First-principles data

Q: What does GGA-PBE give for AlCo2Ti in P4/mmm, #123 (+1% biaxial strain in the (001) plane)?
A: The lattice constant a is 2.975 Å, the lattice constant c is 5.707 Å, the density is 6.336 g/cm³, the mean distance to the nearest neighbour is 2.541 Å, the shortest distance from Al to its first shell of neighbours is 2.544 Å and the longest distance from Al to its first shell of neighbours is 2.544 Å.

Task: estimate the LDA result for Mg3CaO8 in R-3, #148.
Answer: lattice constant a 6.914 Å, lattice constant c 8.533 Å, density 3.398 g/cm³ and mean distance to the nearest neighbour 1.683 Å

Task: estimate the PBE+D3(BJ) result for VZrS2Se2 in Pm, #6 (+1% uniaxial strain along [001]).
Answer: lattice constant a 5.745 Å, lattice constant b 3.470 Å, lattice constant c 6.091 Å, density 4.981 g/cm³, mean distance to the nearest neighbour 2.460 Å and shortest distance from Se to its first shell of neighbours 2.535 Å

Experimentally, unstrained Cu2FeSnSe4 (stannite, I-42m) has a = 5.664, c = 11.33 Å (300 K). Experimentally, unstrained Cu2FeSnSe4 (tetragonal, I-42m) has a density of 5.6 g/cm³.
Task: estimate the GGA-PBEsol result for Cu2FeSnSe4 in I-42m (+1% biaxial strain in the (001) plane).
Answer: lattice constant a 5.721 Å, lattice constant c 10.93 Å, density 5.734 g/cm³, mean distance to the nearest neighbour 2.406 Å, shortest distance from Se to its first shell of neighbours 2.364 Å and longest distance from Se to its first shell of neighbours 2.648 Å

Q: What does GGA-PBE give for Al2LiNaO4 in Pc, #7 (-1% biaxial strain in the (100) plane)?
A: The lattice constant a is 5.116 Å, the lattice constant b is 6.740 Å, the lattice constant c is 5.351 Å, the density is 2.662 g/cm³, the mean distance to the nearest neighbour is 1.856 Å and the shortest distance from Al to its first shell of neighbours is 1.747 Å.

Q: What does GGA-PBE give for Ga3AlAs4 in P3m1 (at 1 GPa)?
A: The lattice constant a is 4.041 Å, the lattice constant c is 13.30 Å, the density is 4.729 g/cm³, the mean distance to the nearest neighbour is 2.478 Å, the shortest distance from Al to its first shell of neighbours is 2.471 Å and the longest distance from Al to its first shell of neighbours is 2.481 Å.

Experimentally, KBSi2O6 (P212121) has a = 4.704, b = 9.963, c = 10.435 Å (diffraction, on the paper's own axes).
Task: estimate the r²SCAN result for KBSi2O6 in P212121, #19 (+3% uniaxial strain along [001]).
Answer: lattice constant a 4.682 Å, lattice constant b 9.912 Å, lattice constant c 10.76 Å, density 2.689 g/cm³, mean distance to the nearest neighbour 1.655 Å and shortest distance from K to its first shell of neighbours 2.709 Å

As measured, unstrained Sn2CuAu (P-3m1) has a = 4.26, c = 5.269 Å (single crystal, X-ray diffraction).
Task: estimate the GGA-PBEsol result for Sn2CuAu in P-3m1, #164 (-3.6% uniaxial strain along [0001]).
Answer: lattice constant a 4.276 Å, lattice constant c 5.044 Å, density 10.35 g/cm³, mean distance to the nearest neighbour 2.624 Å, shortest distance from Sn to its first shell of neighbours 2.726 Å and longest distance from Sn to its first shell of neighbours 2.821 Å

Q: What does LDA give for Cd6S3Se2Te in Cm, #8 (+1% uniaxial strain along [100])?
A: The lattice constant a is 15.77 Å, the lattice constant b is 4.209 Å, the lattice constant c is 9.988 Å, the density is 5.496 g/cm³, the mean distance to the nearest neighbour is 2.544 Å and the shortest distance from Cd to its first shell of neighbours is 2.490 Å.

Q: What does GGA-PBE give for HfNb4N5 in I4/mmm (at 12 GPa)?
A: The lattice constant a is 3.087 Å, the lattice constant c is 22.27 Å, the density is 9.705 g/cm³, the mean distance to the nearest neighbour is 2.176 Å, the shortest distance from Nb to its first shell of neighbours is 2.177 Å and the longest distance from Nb to its first shell of neighbours is 2.366 Å.

Q: What does GGA-PBE give for Pb2ZrTiO6 in Imm2?
A: The lattice constant a is 5.806 Å, the lattice constant b is 8.098 Å, the lattice constant c is 5.917 Å, the density is 7.753 g/cm³ and the mean distance to the nearest neighbour is 2.039 Å.

Q: What does PBE+D3(BJ) give for Mo2WTaSe8 in Pmm2, #25 (+1% biaxial strain in the (010) plane)?
A: The lattice constant a is 3.351 Å, the lattice constant b is 12.58 Å, the lattice constant c is 5.811 Å, the density is 8.056 g/cm³, the mean distance to the nearest neighbour is 2.547 Å and the shortest distance from Ta to its first shell of neighbours is 2.571 Å.

Q: What does r²SCAN give for Nb2TaN3 in P-3m1, #164?
A: The lattice constant a is 3.123 Å, the lattice constant c is 7.622 Å, the density is 10.55 g/cm³, the mean distance to the nearest neighbour is 2.194 Å, the shortest distance from Nb to its first shell of neighbours is 2.214 Å and the longest distance from Nb to its first shell of neighbours is 2.228 Å.

Task: estimate the r²SCAN result for ThCN in C2/m, #12.
Answer: lattice constant a 7.005 Å, lattice constant b 3.966 Å, lattice constant c 7.352 Å, density 8.421 g/cm³, mean distance to the nearest neighbour 1.992 Å and β of the conventional cell 94.67 °

Q: What does GGA-PBE give for Ga3P2N in Cc, #9 (-2.4% uniaxial strain along [010])?
A: The lattice constant a is 6.389 Å, the lattice constant b is 10.76 Å, the lattice constant c is 6.342 Å, the density is 4.609 g/cm³, the mean distance to the nearest neighbour is 2.114 Å and the shortest distance from P to its first shell of neighbours is 2.334 Å.

Task: estimate the GGA-PBE result for Al4Fe2Be5 in C2/m, #12 (-1.2% biaxial strain in the (001) plane).
Answer: lattice constant a 7.445 Å, lattice constant b 4.319 Å, lattice constant c 7.854 Å, density 3.595 g/cm³, mean distance to the nearest neighbour 2.289 Å and shortest distance from Al to its first shell of neighbours 2.456 Å

Q: What does GGA-PBEsol give for Ni2SSe in P-6m2, #187 (at 3 GPa)?
A: The lattice constant a is 3.503 Å, the lattice constant c is 5.082 Å, the density is 7.025 g/cm³, the mean distance to the nearest neighbour is 2.375 Å, the shortest distance from Se to its first shell of neighbours is 2.415 Å and the longest distance from Se to its first shell of neighbours is 2.415 Å.

Task: estimate the GGA-PBEsol result for CuInAsCl in I212121 (+1.2% biaxial strain in the (001) plane).
Answer: lattice constant a 5.913 Å, lattice constant b 6.170 Å, lattice constant c 10.62 Å, density 4.948 g/cm³, mean distance to the nearest neighbour 2.417 Å and shortest distance from Cu to its first shell of neighbours 2.328 Å

Task: estimate the GGA-PBE result for InGa2As3 in Imm2 (+3% uniaxial strain along [001]).
Answer: lattice constant a 4.122 Å, lattice constant b 12.38 Å, lattice constant c 6.080 Å, density 5.127 g/cm³, mean distance to the nearest neighbour 2.526 Å and shortest distance from In to its first shell of neighbours 2.658 Å

Task: estimate the GGA-PBE result for AuSbS2 in C2/m, #12 (at 1 GPa).
Answer: lattice constant a 6.969 Å, lattice constant b 3.872 Å, lattice constant c 7.369 Å, density 7.372 g/cm³, mean distance to the nearest neighbour 2.635 Å and shortest distance from Au to its first shell of neighbours 2.585 Å

Task: estimate the GGA-PBEsol result for Sr10Ge3Si3 in F222, #22 (+1.5% biaxial strain in the (100) plane).
Answer: lattice constant a 11.24 Å, lattice constant b 11.50 Å, lattice constant c 15.91 Å, density 3.807 g/cm³, mean distance to the nearest neighbour 3.092 Å and shortest distance from Sr to its first shell of neighbours 3.224 Å

Task: estimate the GGA-PBEsol result for In2SbCl in R-3m, #166.
Answer: lattice constant a 4.420 Å, lattice constant c 20.18 Å, density 5.643 g/cm³ and mean distance to the nearest neighbour 3.015 Å

Q: What does rev-vdW-DF2 give for Ge4SSe3 in Pm, #6 (-3% biaxial strain in the (001) plane)?
A: The lattice constant a is 4.240 Å, the lattice constant b is 3.724 Å, the lattice constant c is 10.97 Å, the density is 5.361 g/cm³, the mean distance to the nearest neighbour is 2.526 Å and the shortest distance from Ge to its first shell of neighbours is 2.446 Å.

Q: What does GGA-PBEsol give for Pb3S2Se in Immm, #71?
A: The lattice constant a is 4.218 Å, the lattice constant b is 5.978 Å, the lattice constant c is 12.66 Å, the density is 7.954 g/cm³ and the mean distance to the nearest neighbour is 2.955 Å.